Calculations on ordered ZnS₀.₂Se₀.₆Te₀.₂ in R3m, rhombohedral with DFT (r2SCAN) yield a calculated band gap of 0.00 eV. Calculations on LuMgNO in P4/mmm (+1% biaxial strain in the (110) plane) with DFT (r2SCAN) yield a lowest zone-centre optic mode frequency (negative when imaginary) of 94.96 cm⁻¹. Calculations on fluorite-type CoSi₂ with WC yield a N(E) within ~0.2 eV of E_F of 0.343 states/eV per atom and a mean magnitude of the group velocity on the Fermi surface of 7.490 10⁵ m/s. With TM, we obtain for SrCdCu₂As₂ in P3̄m1, trigonal a N(E) within ~0.2 eV of E_F of 0.106 states/eV per atom. With DFT (LDA), we obtain for Sr2Cu2In in Immm (remark: doubtful: it includes the strain energy of another functional's geometry) a formation enthalpy of -0.16 eV per atom. Calculations on Hf₂PdAg in Fm3̄m, cubic with DFT (r2SCAN) yield a formation enthalpy of -0.21 eV per atom. Calculations on ordered K₀.₅Li₀.₅BeSb in P3̄m1, trigonal with PET-OMAD-S+D3(BJ) (machine-learned potential) yield a C44 of 21.67 GPa, a polycrystalline Poisson's ratio ν (Hill average) of 0.244, a longitudinal sound speed in the polycrystalline material of 4.404 km/s, a polycrystalline shear wave velocity of 2.562 km/s and a Debye temperature Θ_D from the average sound velocity of 312.0 K. Calculations on ordered Sn₀.₁Si₀.₄Ge₀.₅ in Imm2, orthorhombic with DFT (r2SCAN) (remark: doubtful) yield an effective mass of electrons of 0.26 mₑ. Calculations on Zr2SSeTe2 in P3m1 (+0.8% uniaxial strain along [11-20]) with rVV10 (remark: without LO-TO splitting) yield a highest optical phonon frequency at Γ of 291 cm⁻¹. With DFT-PBEsol, we obtain for Ag₃AsS₂Te₂ in C2, monoclinic a volume per atom of 24.2 Å^3/atom. Calculations on TiZnB in P3̄m1, trigonal with DFT (r2SCAN) yield a (ρλ)_c of 38.49 10⁻¹⁶ Ω m². Calculations on Ba₂In₂O₅ in P4/mmm, tetragonal with DFT-PBEsol yield a volume per atom of 16.2 Å^3/atom. Measurements on Ba2In2O5 (Ima2) find a volume of 16.97 Å³/atom (diffraction).